Calculations on Cd₂ZnC₃N₆ (#12) (+1% biaxial strain in the (010) plane) with DFT-PBEsol yield a calculated smallest direct gap of 2.359 eV.

Calculations on beta-Ga₂O₃ (-1% biaxial strain in the (001) plane) with AM05 yield a calculated smallest direct gap of 2.524 eV. When unstrained Ga2O3 (β, C2/m) is measured, the smallest direct gap is 4.9 eV (ARPES).

Calculations on ordered In₀.₅Ga₀.₅As₀.₅P₀.₅ (#115) (+0.75% uniaxial strain along [001]) with DFT (LDA) (remark: doubtful: the gap is so narrow that the bands may be crossed or inverted) yield a calculated smallest direct gap of 0.117 eV.

With DFT-HSE06, we obtain for Ti₂Mg₂SrO₇ (#44) (at 12 GPa) a calculated smallest direct gap of 4.281 eV.

With DFT-HSE06, we obtain for ordered Cd₀.₈Hg₀.₂Te (#160) a calculated smallest direct gap of 0.984 eV and a hole mass (harmonic mean over directions) of 0.187 m_e. Experimentally, Cd0.8Hg0.2Te (alloy, F-43m) has a band gap of 1.05 eV (300 K, optical transmission).

With DFT-HSE06, we obtain for ordered LiSn₀.₅Ge₀.₅Se₁.₅S₀.₅ (#8) (-1.6% biaxial strain in the (100) plane) a calculated smallest direct gap of 2.440 eV.

Calculations on RbKO2 (C2/c) with HLE16 yield a calculated smallest direct gap of 3.869 eV.

With DSH, we obtain for ZrCaF₆ (#12) (on the lattice of CaTiF6) a calculated smallest direct gap of 14.00 eV.

With DFT-HSE06, we obtain for CdZn3W4O16 (P2) (+2% biaxial strain in the (100) plane, other dimensions held) a calculated smallest direct gap of 4.506 eV.

With PBEsol+D3(BJ), we obtain for KSr2O6I (R-3) a calculated smallest direct gap of 3.354 eV.

With DD-r2SCANH, we obtain for BaTeF₆ (#225) a calculated smallest direct gap of 8.337 eV.

Calculations on ordered Si₀.₅Sn₀.₅ (#186) (-2% biaxial strain in the (0001) plane) with LAK yield a calculated smallest direct gap of 1.373 eV.

Calculations on 10H-SiC (#156) (-0.5% biaxial strain in the (10-10) plane) with DFT-HSE06 yield a calculated smallest direct gap of 4.106 eV. Experimentally, unstrained SiC (3C, F-43m) has a smallest direct gap of 6.0 eV (298 K).

With DFT-HSE06, we obtain for TiBa₂OS₃ (#71) a calculated smallest direct gap of 1.752 eV, a hole mass (harmonic mean over directions) of 0.595 m_e, a shear modulus (Hill average) of 36.59 GPa, a Young's modulus (Hill average) of 93.89 GPa, a Poisson's ratio (Hill average) of 0.283 and a longitudinal speed of sound in a polycrystal of 5.119 km/s.

With DFT (LDA), we obtain for AgBa₂LiP₂ (#187) (on the lattice of LiBa2AgAs2) a calculated smallest direct gap of 0.655 eV.

Calculations on double perovskite WCdBa₂O₆ with QSGW yield a calculated smallest direct gap of 5.769 eV.

With DFT-HSE06, we obtain for GaLuB₂O₆ (#148) a calculated smallest direct gap of 7.042 eV.

Calculations on ZrSi₅C₆ (#146) (on the lattice of TiSi5C6) with DFT-HSE06 yield a calculated smallest direct gap of 2.756 eV.

With DFT-HSE06, we obtain for Na₂TeO₄ (#121) a calculated smallest direct gap of 4.915 eV.

Calculations on Cu₃PS₄ (#31) (-1.6% biaxial strain in the (001) plane) with r2SCAN+D4 yield a calculated smallest direct gap of 1.597 eV.

With r2SCANh, we obtain for TiSiC₂ (#160) (at 1.5 GPa) a calculated smallest direct gap of 2.227 eV.

Calculations on scheelite-type VScO₄ (#88) with evGW0@r2SCAN yield a calculated smallest direct gap of 4.573 eV. Experimentally, VScO4 (I41/amd) has an optical gap of 3.49 eV (77 K, lowest band of the luminescence excitation spectrum).

With HISS+SOC, we obtain for Ra3BaO4 (Cmmm) (on the lattice of Ra3SrO4) a calculated smallest direct gap of 3.130 eV.

With r2SCAN0, we obtain for SnPb₇Se₈ (#123) (on the lattice of Pb7SnS8) (remark: doubtful: the k-mesh, or the interpolation on it, may be too coarse) a calculated smallest direct gap of 0.702 eV.